crystal & case & theory & computed E$_g$ (direct) [eV] & measured \\
\hline
orthorhombic ZnGeN$_2$ & (100) slab, 8.2 Å thin film & HSE06@PBE & 2.421 & bulk ZnGeN2 (beta-NaFeO2-type orthorhombic, Pna21): band gap 3.4 eV (powder, UV-vis diffuse reflectance) \\